Calculated properties

B20 PtAl [P213], at 12 GPa / r2SCAN meta-GGA / temperature of fusion (T<sub>fus</sub>) 2222 K [expt.: PtAl (P213) at ambient pressure: melting point 1554 °C]
B20 RuGe / GGA-PBEsol / temperature of fusion (T<sub>fus</sub>) 1642 K [expt.: melting point 1778 K (differential thermal analysis)]
TlBiSe2 [R-3m], at 3 GPa / r2SCAN meta-GGA / temperature of fusion (T<sub>fus</sub>) 1214 K [expt.: TlBiSe2 (R-3m) at ambient pressure: melting point 993 K]
rocksalt CaO / r2SCAN meta-GGA / temperature of fusion (T<sub>fus</sub>) 2969 K / Poisson's ratio (Hill) 0.216 / polycrystalline longitudinal elastic wave velocity v<sub>l</sub> 8.226 km/s / polycrystalline transverse sound velocity 4.952 km/s / Debye temperature (elastic) 678.0 K [expt.: melting point 2927 °C (lime), Poisson's ratio 0.212 (rock salt, 298 K, Hill average of single-crystal constants, ultrasonic pulse), longitudinal speed of sound 7.933 km/s (rock salt, 273 K, Hill average of single-crystal constants, ultrasonic pulse), transverse speed of sound 4.932 km/s (rock salt, 298 K, Hill average of single-crystal constants, ultrasonic pulse), Debye temperature 680 K]
CdSiP2 [I-42d] / r2SCAN meta-GGA / temperature of fusion (T<sub>fus</sub>) 1378 K [expt.: melting point 1120 °C (or peritectic or liquidus temperature)]
rocksalt RbBr [Fm-3m, cubic], at 0.5 GPa / r2SCAN meta-GGA / temperature of fusion (T<sub>fus</sub>) 971.3 K [expt.: RbBr (cubic, Fm-3m) at ambient pressure: melting point 682 °C, or 955 K]
rocksalt SrO / r2SCAN meta-GGA / temperature of fusion (T<sub>fus</sub>) 2689 K / Poisson's ratio (Hill) 0.236 / polycrystalline longitudinal elastic wave velocity v<sub>l</sub> 5.902 km/s / polycrystalline transverse sound velocity 3.469 km/s / Debye temperature (elastic) 442.8 K [expt.: melting point 2665 °C (B1), Poisson's ratio 0.21 (cubic, polycrystal, 293 K), longitudinal speed of sound 5.674 km/s (rock salt, single crystal, 300 K, Hill average from single-crystal constants, ultrasonic pulse), transverse speed of sound 3.49 km/s (240 K, Hill average of single-crystal elastic constants), Debye temperature 438.1 K (rock salt, 298 K, from elastic constants, Hill average of single-crystal elastic constants, ultrasonic pulse)]
FeSi-type CoSi, at 8 GPa / r2SCAN meta-GGA / temperature of fusion (T<sub>fus</sub>) 2214 K [expt.: CoSi (B20, P213) at ambient pressure: melting point 1460 °C]
cubic CsGeBr<sub>3</sub> / r2SCAN meta-GGA / temperature of fusion (T<sub>fus</sub>) 558.8 K
rocksalt KCl / r2SCAN meta-GGA / temperature of fusion (T<sub>fus</sub>) 945.6 K [expt.: melting point 770 °C (rock-salt)]
rocksalt LiCl [Fm-3m, cubic] / r2SCAN meta-GGA / temperature of fusion (T<sub>fus</sub>) 839.8 K [expt.: melting point 883 K (evaluated literature value)]
rocksalt CsBr / r2SCAN meta-GGA / temperature of fusion (T<sub>fus</sub>) 787.9 K [expt.: CsBr (simple cubic, Pm-3m): melting point 636 °C]
zincblende MgTe / r2SCAN meta-GGA / temperature of fusion (T<sub>fus</sub>) 1486 K [expt.: MgTe (β, wurtzite, P63mc): melting point 1360 K]
rocksalt LiF, at 20 GPa / r2SCAN meta-GGA / temperature of fusion (T<sub>fus</sub>) 2326 K [expt.: LiF (rocksalt, Fm-3m) at ambient pressure: melting point 842 °C]
KI [Fm-3m, cubic], at 4 GPa / r2SCAN meta-GGA / temperature of fusion (T<sub>fus</sub>) 1317 K [expt.: KI (NaCl type, Fm-3m) at ambient pressure: melting point 693 °C, or 966 K]
chalcopyrite AgGaS<sub>2</sub> / r2SCAN meta-GGA / temperature of fusion (T<sub>fus</sub>) 1272 K [expt.: melting point 1270 K]
rhombohedral Sb [R-3m, rhombohedral], at 1.5 GPa / GGA-PBEsol / temperature of fusion (T<sub>fus</sub>) 744.2 K [expt.: Sb (R-3m) at ambient pressure: melting point 904 K (CRC Handbook value)]
rock-salt SrSe [Fm-3m] / GGA-PBEsol / temperature of fusion (T<sub>fus</sub>) 2337 K [expt.: melting point 1873 K (phase diagram)]
rocksalt RbI [Fm-3m, cubic], at 0.5 GPa / r2SCAN meta-GGA / temperature of fusion (T<sub>fus</sub>) 969.7 K [expt.: RbI (Fm-3m) at ambient pressure: melting point 920 K]
TlSe-type TlInTe<sub>2</sub> / r2SCAN meta-GGA / temperature of fusion (T<sub>fus</sub>) 898.5 K [expt.: melting point 1045 K]
chalcopyrite AgGaTe<sub>2</sub> / r2SCAN meta-GGA / temperature of fusion (T<sub>fus</sub>) 943.0 K [expt.: melting point 993 K]
B1 BaS, at 0.5 GPa / r2SCAN meta-GGA / temperature of fusion (T<sub>fus</sub>) 2450 K [expt.: BaS (Fm-3m) at ambient pressure: melting point 2227 °C]
rock-salt RbCl [Fm-3m] / r2SCAN meta-GGA / temperature of fusion (T<sub>fus</sub>) 896.3 K [expt.: melting point 988 K]
wurtzite ZnS [P63mc] / r2SCAN meta-GGA / temperature of fusion (T<sub>fus</sub>) 1831 K [expt.: ZnS (wurtzite, P63mc): melting point 1722 °C]
InBr [Cmcm, orthorhombic] / r2SCAN meta-GGA / temperature of fusion (T<sub>fus</sub>) 430.6 K [expt.: melting point 548 K]
ellisite (Tl<sub>3</sub>AsS<sub>3</sub>), at 6 GPa / r2SCAN meta-GGA / temperature of fusion (T<sub>fus</sub>) 900.5 K [expt.: Tl3AsS3 (R3m) at ambient pressure: melting point 598 K (DTA and sealed-tube runs)]
NiAs-type NiBi [P6<sub>3</sub>/mmc, hexagonal] / GGA-PBEsol (remark: doubtful: the result may have an error that comes from the set-up or the analysis) / temperature of fusion (T<sub>fus</sub>) 904.9 K [expt.: melting point 928 K (incongruent (peritectic))]
galena (PbS) [Fm-3m, cubic], at 6 GPa / r2SCAN meta-GGA / temperature of fusion (T<sub>fus</sub>) 1749 K [expt.: PbS (galena, Fm-3m) at ambient pressure: melting point 1117 °C]
rock-salt AgCl [Fm-3m] / r2SCAN meta-GGA / temperature of fusion (T<sub>fus</sub>) 503.9 K [expt.: melting point 455 °C (approximate)]
rock-salt CsCl [Fm-3m], at 1 GPa / r2SCAN meta-GGA / temperature of fusion (T<sub>fus</sub>) 947.0 K [expt.: CsCl (β, NaCl type, Fm-3m) at ambient pressure: melting point 646 °C, or 919 K]
rock-salt NaCl [Fm-3m] / r2SCAN meta-GGA / temperature of fusion (T<sub>fus</sub>) 1054 K [expt.: melting point 801 °C, or 1074 K (approximate)]
Cu2HgSnS4 [I-42m] / GGA-PBEsol / temperature of fusion (T<sub>fus</sub>) 850.2 K [expt.: melting point 1118 K]